Simulation summary

NbRuRhPt intermetallic [#47] by r2SCAN meta-GGA => atomic volume 14.8 A^3/atom
pyrite-type magnesium dioxide, -3% biaxial strain in the (001) plane by AM05 => atomic volume 9.3 A^3/atom
AgTl2AsTe2 [I-4m2] by PET-MAD-S 1.6 (machine-learned potential) => atomic volume 33.7 A^3/atom
TiCr2 [Fd-3m] by DFT-LDA => atomic volume 12.6 A^3/atom [expt.: TiCr2 (P63/mmc): volume 14.05 Å³/atom (diffraction)]
Y2ZrAs3 (yttrium zirconium arsenide) [#139] by DFT-LDA => atomic volume 21.6 A^3/atom
NaC2Se2 [#12] by AM05 => atomic volume 26.3 A^3/atom
Al2SeSH2 [#1] by HSE06+D3(BJ) (remark: doubtful: the cell isn't fully relaxed) => atomic volume 19.2 A^3/atom
AgCuAl4 [P4/mmm] by PET-OMat-S (machine-learned potential) => atomic volume 17.5 A^3/atom
GaAl2N3 [Cmc21] by PET-OMAD-S (machine-learned potential) => atomic volume 10.8 A^3/atom
VNi5 intermetallic [#123] by DFT (PBEsol) => atomic volume 10.7 A^3/atom
FrLuS2 (francium lutetium sulfide) [#194] by r2SCAN meta-GGA => atomic volume 28.6 A^3/atom
LiFeBr4 (lithium iron bromide) [#82] by r2SCAN meta-GGA => atomic volume 31.7 A^3/atom